Formula & Symmetry & System & Method & Remark & Result & expt. \\
\hline
Al$_5$As$_5$Ga$_2$Sb$_2$ & R3m, no. 160 & Sb$_\text{As}^{×}$ defect (site 5 of 5), 42-atom supercell, referenced to the pure elements & PET-MAD-S 1.6 (machine-learned potential) & - & E$_{form}$ 0.7 eV & - \\
beta-Si3N4 & P63/m & neutral N vacancy (site 2 of 2), 42-atom cell, Si-rich & LDA & doubtful: it includes the strain energy of another functional's geometry & E$_{form}$ 3.7 eV & - \\
H$_4$LiN$_2$Na & Fdd2, no. 43 & - & PBEsol+D3 & - & formation energy per atom -0.6 eV per atom & - \\
CdSe$_2$Zn & P3m1, no. 156 & (11-20) surface plane, 8.2-Å-thick slab & r2SCAN+D3(BJ)-ATM & - & electron affinity χ 3.9 eV & - \\
AsGa$_2$P & Cm, no. 8 & Va$_\text{P}^{×}$ defect, -0.75% biaxial strain in the (11-20) plane (cubic {110}), 36-atom supercell & PBEsol & - & calculated energy separation between the highest filled and lowest empty states 0.000 eV & - \\
Nb$_2$S$_5$ & C2, no. 5 & - & HSE06+D3(BJ) & - & calculated E$_g$ 1.2 eV & - \\
GeSi$_9$ & I-4, no. 82 & As$_\text{Ge}$ defect, site fraction 1/4 & PBE & - & substitution energy 0.4 eV & - \\
LiZnSb & P63mc & (11-20) surface, 4.3 Å film & PBEsol & doubtful: it includes the strain energy of another functional's geometry & surface energy per unit area 0.6 J m-2 & - \\
Cd2Bi2O4BrCl & Pm & - & PBE+D3(BJ) & - & bulk modulus B$_0$ 45 GPa & - \\
C$_2$TaTi & R-3m, no. 166 & Mn$_\text{Ti}$ defect, site fraction 1/7 & PBE & - & near-Fermi-level density of states (DOS, window half-width ≈ 0.4 eV) 0.318 states/eV per atom; spin polarisation near the Fermi level 0.08 %; total magnetic moment per cell 2.081 μB; largest local spin magnetic moment μ$_{spin}$ 2.418 μB & - \\
AuCuSn$_2$ & - & slab model of the (10-10) surface, thickness: approx. 7 Å & PBEsol & - & near-Fermi-level density of states (DOS, window half-width ≈ 0.2 eV) 0.526 states/eV per atom & - \\
C$_3$GeSi$_4$ & P-43m, no. 215 & N$_\text{Ge}$ defect, site fraction 1/4 & PBEsol & - & near-Fermi-level density of states (DOS, window half-width ≈ 0.4 eV) 0.052 states/eV per atom & - \\
SnO2 & P3121 & (10-10) surface, 7.6 Å film & HSE06@PBE & - & valence band maximum below the vacuum level 8.2 eV & SnO2 (P42/mnm): ionisation energy 7.9 eV (valence band maximum relative to vacuum) \\
Au$_4$Th$_3$ & R-3, no. 148 & Va$_\text{Au}^{×}$ defect (site 3 of 3), gold-rich, 28 atoms/cell & PET-OMat-S (machine-learned potential) & - & E$_{form}$ 1.9 eV & - \\
KNbO$_6$PSr & F-43m, no. 216 & H$_\text{i}^{×}$ defect, 40-atom supercell, referenced to the pure elements & PBEsol & - & E$_{form}$ 1.7 eV & - \\
CoSe & P-3m1 & Sb substituting for Co, 1 in 18 & PBEsol & doubtful & total magnetic moment per cell 1.416 μB & - \\
WMoN & I41md & (110) surface, 6.0 Å film & LDA & - & near-Fermi-level density of states (DOS, window half-width ≈ 0.2 eV) 0.825 states/eV per atom & - \\
CoGeNiSi & P2$_1$, no. 4 & (0 0 1) surface plane, 13.8-Å-thick slab & PBE & - & vacuum work function 4.5 eV & - \\
zinc-blende AsGa & - & - & PET-OMat-S (machine-learned potential) & - & G$_H$ 38.44 GPa; isotropic Young's modulus in the Voigt–Reuss–Hill (VRH) scheme 94.70 GPa; C11 95.22 GPa; C12 40.68 GPa; C44 48.38 GPa; ν$_H$ 0.232 & shear modulus 48.7 GPa, Young's modulus 117 GPa, C11 119 GPa (zincblende, 300 K, recommended value), C12 53.72 GPa (β-ZnS type, single crystal, 298 K), C44 59.4 GPa (zinc blende, 300 K), Poisson's ratio 0.24 \\
MoSSe & P-3m1, no. 164 & atomically thin sheet, 1-layer & LDA & - & calculated E$_g$ 1.7 eV & MoSSe (P3m1): optical gap 1.78 eV (film, 1 layer, 0 K, photoluminescence of the neutral exciton) \\
AgAl & Pm & Zn substituting for Ag (site 3 of 4), under +1.5% of biaxial strain in the (001) plane, 25% Zn & r2SCAN+D4 & doubtful: the k-mesh, or the interpolation on it, may be too coarse & near-Fermi-level density of states (DOS, window half-width ≈ 0.4 eV) 0.321 states/eV per atom & - \\
Co$_2$IrPt & I-4m2, no. 119 & (1 0 0) surface plane, 7.3-Å-thick slab & PBE & - & vacuum work function 4.7 eV & - \\
Mg$_3$O$_6$Te & R-3, no. 148 & - & PBEsol & - & formation energy per atom -2.2 eV per atom & - \\
TaNbW2Si8 & Cmm2 & - & PBEsol & - & calculated E$_g$ 0.0 eV & - \\
CaIn$_2$O$_4$ & I4$_1$/amd, no. 141 & La$_\text{Ca}$ defect, site fraction 1/4 & PBEsol+D3(BJ) & doubtful: it includes the strain energy of another functional's geometry & substitution energy 0.1 eV & - \\
LaNi$_2$P$_2$ & I4/mmm, no. 139 & Va$_\text{La}^{×}$ defect, supercell of 25 atoms & PBE & - & average outward breathing displacement of the defect's nearest neighbours -0.015 Å; largest displacement magnitude among host-lattice atoms 0.045 Å & - \\
Hf2ZrS6 & C2/m & sheet, 2 layers & PBE+D3(BJ) & - & valence band maximum below the vacuum level 6.3 eV & - \\
bcc Nb & - & (0 0 1) surface plane, 4.9-Å-thick slab & PBEsol & - & surface energy per unit area 2.5 J m-2 & Nb (Im-3m): mean surface energy 2.21 J/m² (at melting point, in vacuum, zero creep) \\
CdMgSe$_2$ & P6$_3$mc, no. 186 & (10-10) surface plane, 7.5-Å-thick slab & HSE06@PBE & - & calculated E$_g$^dir 2.237 eV & - \\
Se$_4$SnTa & P2/m, no. 10 & In$_\text{Sn}$ defect, site fraction 1/4 & PBE+D3(BJ) & - & near-Fermi-level density of states (DOS, window half-width ≈ 0.4 eV) 0.324 states/eV per atom & - \\
W2S3O3 & Fmmm & - & r²SCAN & - & cell volume per atom 19 Å3/atom & - \\
body-centered cubic W & - & (1 1 1) surface plane, 10.1-Å-thick slab & PBE & - & mean distance to the closest neighbouring atom 2.612 Å; z$_{max}$ − z$_{min}$ of the slab's atomic positions 8.639 Å; minimum atomic pair distance r$_{min}$ 2.495 Å & - \\